Crystal, Symmetry, System, lab value, Method, Remark, Result
Co16Si15As, "R3, rhombohedral", -, -, r2SCAN meta-GGA, -, formation enthalpy -0.4 eV/atom
Li2ZnMn3O8, P213, -, -, r2SCAN meta-GGA, -, formation enthalpy -2.1 eV/atom
Nb2CoAl3, "P4/mmm, tetragonal", -, -, r2SCAN meta-GGA, -, mean formation energy of a set of vacancies 1.52 eV
LiCuZnAl2Se2S3, "C222_1, orthorhombic", -, -, HSE06 hybrid DFT, -, volume 21 Å3/atom
Ra2Ba2O(O2)3, "Cmmm, orthorhombic", (010) surface plane, -, r²SCAN+rVV10, from the mean of two faces 0.6 eV apart; about 0.5 eV less on a face of like energy; the crystal distorts in a learned potential, ionization energy (IE) calculated with a semilocal XC functional 3.47 eV; electron affinity χ from a semilocal functional 0.79 eV
HoPt3, Pm-3m, -, volume 16.78 Å³/atom (diffraction), r2SCAN meta-GGA, -, volume 17 Å3/atom
MgAl2As2Te, "Cmc2_1, orthorhombic", -, -, r2SCAN meta-GGA, -, volume 26 Å3/atom
Ca2Ir, "Fm-3m, cubic", -, -, r²SCAN+rVV10, -, density ρ 5.76 g cm⁻³; signed distance to the hull of all other phases (positive above) 155 meV per atom; cohesion energy 4.19 eV/atom; D(E_F) 0.89 per eV per atom
MgZnO2, "I4_1/amd, tetragonal", point defect Cu_Mg, -, "r²SCAN, against HSE06's band edges", -, position of the defect's donor level below E_CBM 2.61 eV; acceptor level above the VBM 2.84 eV; deepest-level depth for Cu 1.14 eV
Ba4As2Se, "I-42d, tetragonal", -, -, r²SCANh, -, formation enthalpy -1.7 eV/atom
AcNi5, "P6/mmm, hexagonal", -, -, r2SCAN meta-GGA, -, "r.m.s. velocity on the Fermi surface 3.42 10⁵ m/s; ω_p (E ∥ a) 3.70 eV; plasma frequency along the b axis 3.70 eV; ħω_p,c 4.32 eV"
Ca2BeGeSiO7, "P2_1, monoclinic", (001) surface plane, -, band alignment in G0W0 (on r²SCAN's bands), -, ionization energy (G0W0) 5.24 eV; electron affinity χ at the G_0W_0 level -2.23 eV